DFT results

When Sc2WAlC2 (P6_3/mmc) is calculated with r²SCAN, the volume is 14.2 Å³/atom.
We ran r²SCAN on Rb4OBr2 (I4/mmm) and found that its volume is 36.9 Å³/atom. In the lab, it shows a volume of 36.52 Å³/atom (diffraction).
When AgIn2Te3I (Cm) is calculated with r²SCAN, the volume is 37.5 Å³/atom.
We ran r²SCAN+rVV10 on Ge3Se2Br2 (Cm) and found that its volume is 26.6 Å³/atom.
We ran r²SCAN on SrAu2Al2 (I4/mmm) and found that its volume is 21.5 Å³/atom.
When LuAuAl (P-62m) is calculated with r²SCAN, the volume is 19.8 Å³/atom.
When ThIrSi (P4/nmm) is calculated with r²SCAN, the volume is 20.3 Å³/atom.
When β-BaZn2As2 (I4/mmm) is calculated with r²SCAN+rVV10, the volume is 22.6 Å³/atom. Measurements on BaZn2As2 (Pnma) find a volume of 23.19 Å³/atom (diffraction).